First-principles data

Calculations on FeCo2 (R3m) (+3% biaxial strain in the (10-10) plane) with vdW-DF2 yield a magnetic moment per atom of 1.97 Bohr magnetons per atom.
Calculations on D022 tantalum trialuminide (#139) (under uniaxial strain of +2% in the [001] direction) with vdW-DF-C09 yield a density of electronic states g(E) within roughly 0.2 eV on either side of the Fermi level of 0.163 states/eV per atom, a mean carrier speed at the Fermi energy of 3.502 10⁵ m/s, a strain-induced change in total energy of 5.100 meV/atom and a uniaxial stress (tension positive) of 5.085 GPa.
With PET-OMAD-S+D3(BJ) (machine-learned potential), we obtain for ordered Sn$_{0.5}$Ge$_{0.5}$SSe (#6) a volume per atom of 20.8 Å³ per atom.
With SevenNet-0 (machine-learned potential), we obtain for NiSiAs (#216) a volume per atom of 14.8 Å³ per atom.
Calculations on Al2TaNbO8 (Cm) (+2.4% biaxial strain in the (010) plane) with SevenNet-l3i5 (machine-learned potential) yield a strain-induced change in total energy of 13.77 meV/atom and a mean biaxial stress (tension positive) of 7.183 GPa.
With GGA-PBEsol, we obtain for orthorhombic AuTe2I (No. 51) ((001) in-plane biaxial strain of -1%) a length of lattice vector a of 12.27 Å, a b of 4.039 Å, a unit-cell edge length c of 4.781 Å, a crystallographic density D$_{x}$ of 8.117 g/cm^3, a mean nearest-neighbour distance of 2.840 Å and a shortest I–neighbor distance in the first coordination shell of 3.277 Å. In the lab, AuTe2I (Pmma) shows a = 12.579, b = 4.056, c = 4.741 Å (diffraction, on the paper's own axes).
Calculations on TiCuNiAl (#99) with PET-OMat-S (machine-learned potential) yield a heat of formation of -0.36 eV/atom.
Calculations on In$_{2}$GaSb$_{2}$P (#8) with PET-MAD-S 1.6 (machine-learned potential) yield a Debye temperature (elastic) of 241.5 K.
With r²SCAN, we obtain for In$_{3}$PSb$_{2}$ (#156) (remark: doubtful: it includes the strain energy of another functional's geometry) a heat of formation of -0.23 eV/atom.
Calculations on silicon (Si) (#12) (-0.8% isotropic strain within the (001) plane) with GGA-PBEsol yield a volume per atom of 20.7 Å³ per atom. In the lab, unstrained Si (Fd-3m) shows a volume of 20.02 Å³/atom (300 K, diffraction).
With GGA-PBEsol, we obtain for CuRh2Se4 (Fd-3m) (at 5 GPa) a density of electronic states g(E) within roughly 0.4 eV on either side of the Fermi level of 0.421 states/eV per atom.
Calculations on ordered W$_{0.5}$Mo$_{0.5}$O$_{3}$ (#4) with SevenNet-l3i5 (machine-learned potential) yield an incompressibility of 53 GPa.
Calculations on Sb2AsClI2 (#26) with PBE+D3(BJ) yield an effective mass of electrons of 0.45 m0.
With GGA-PBE, we obtain for Ru$_{2}$FeSi (#225) a magnetic moment per atom of 0.97 Bohr magnetons per atom.
Calculations on BAl$_{7}$P$_{8}$ (#160) with GFN1-xTB (tight binding) yield a volume per atom of 20.3 Å³ per atom.
Calculations on NiPdSi$_{2}$ (#4) (+1.5% isotropic strain within the (100) plane) with GGA-PBEsol yield a volume per atom of 12.8 Å³ per atom.
With GGA-PBEsol, we obtain for a 2D slab of Sn$_{3}$PbO$_{4}$ (uniaxial ΔL/L$_{0}$ = +1.6% along the in-plane direction orthogonal to a shortest lattice vector) (remark: doubtful) a CBM depth below vacuum of 2.78 eV.
Calculations on Hf$_{4}$WSi$_{5}$ (#166) (pressurized to 6 GPa) with GGA-PBEsol yield a length of lattice vector a of 3.654 Å, a unit-cell edge length c of 44.68 Å, a crystallographic density D$_{x}$ of 10.01 g/cm^3, a mean nearest-neighbour distance of 2.568 Å, a shortest W–neighbor distance in the first coordination shell of 2.468 Å and a maximum distance from W to its first-shell neighbors of 2.468 Å.
With GFN1-xTB (tight binding), we obtain for CoNi$_{3}$Si$_{4}$ (#6) (shear strain of +3% between the [100] and [010] directions) a strain-induced change in total energy of 2.116 meV/atom and a stress in shear of 1.691 GPa.
With LDA (VWN), we obtain for TiRuCoNi (F-43m) a density of electronic states g(E) within roughly 0.2 eV on either side of the Fermi level of 0.967 states/eV per atom, a mean carrier speed at the Fermi energy of 1.539 10⁵ m/s, a near-E$_{F}$ spin polarization of -50.24 % and a maximum local spin moment of 1.732 μB.
Calculations on manganese iodide (MnI$_{2}$) (#12) (under uniaxial strain of +1.6% in the [010] direction) with rev-vdW-DF2 yield a length of lattice vector a of 7.079 Å, a b of 4.150 Å, a unit-cell edge length c of 6.720 Å, a crystallographic density D$_{x}$ of 5.194 g/cm^3, a mean nearest-neighbour distance of 2.884 Å and a shortest Mn–neighbor distance in the first coordination shell of 2.884 Å. Measurements on unstrained MnI2 (CdI2 type, P-3m1) find a density of 4.984 g/cm³ (X-ray lattice constants).
Calculations on PbSiGe2 (P3m1) with GGA-PBE yield a heat of formation of 0.22 eV/atom.
Calculations on W3SnS3Se5 (P3m1) with PBE+D3(BJ) yield a density of electronic states g(E) within roughly 0.4 eV on either side of the Fermi level of 0.159 states/eV per atom.
Calculations on NaSb (#194) (initially wurtzite) with GGA-PBE yield a density of electronic states g(E) within roughly 0.2 eV on either side of the Fermi level of 0.705 states/eV per atom.
Calculations on sodium niobate (NaNbO$_{3}$) (#38) with GGA-PBEsol yield a frequency of the lowest Γ-point optical mode (negative values denote imaginary frequencies) of 54.47 cm^-1, an ε$_{∞}$ (isotropic average) of 5.350 and a long-wavelength index of refraction (isotropic average) of 2.313.
Calculations on ordered Ge$_{0.3125}$Si$_{0.6875}$ (#6) (-1% isotropic strain within the (010) plane) with GFN1-xTB (tight binding) yield a strain-induced change in total energy of 2.297 meV/atom and a mean biaxial stress (tension positive) of -1.619 GPa.
Calculations on hcp yttrium (#194) with r²SCAN yield a volume per atom of 33.5 Å³ per atom. Measurements on Y (P63/mmc) find a volume of 33.18 Å³/atom (diffraction).
With AM05, we obtain for CrMnP$_{2}$ (#164) (remark: doubtful: it includes the strain energy of another functional's geometry) a heat of formation of -0.56 eV/atom.
Calculations on B1 gallium arsenide with GGA-PBEsol yield an incompressibility of 85 GPa. Experiment gives GaAs (F-43m) a bulk modulus of 75.2 GPa (300 K).
With MACE-MPA-0 (machine-learned potential), we obtain for Te$_{2}$TiO$_{6}$ (#14) a heat of formation of -1.86 eV/atom.
Calculations on alpha-germanium selenide (#62) (under uniaxial strain of -3% in the [001] direction) with LDA yield a volume per atom of 21.2 Å³ per atom. As measured, unstrained GeSe (Pnma) has a volume of 22.91 Å³/atom (diffraction).
With GGA-PBEsol, we obtain for Ti$_{2}$TaMo$_{3}$ (#65) (+2% isotropic strain within the (001) plane) a volume per atom of 16.0 Å³ per atom.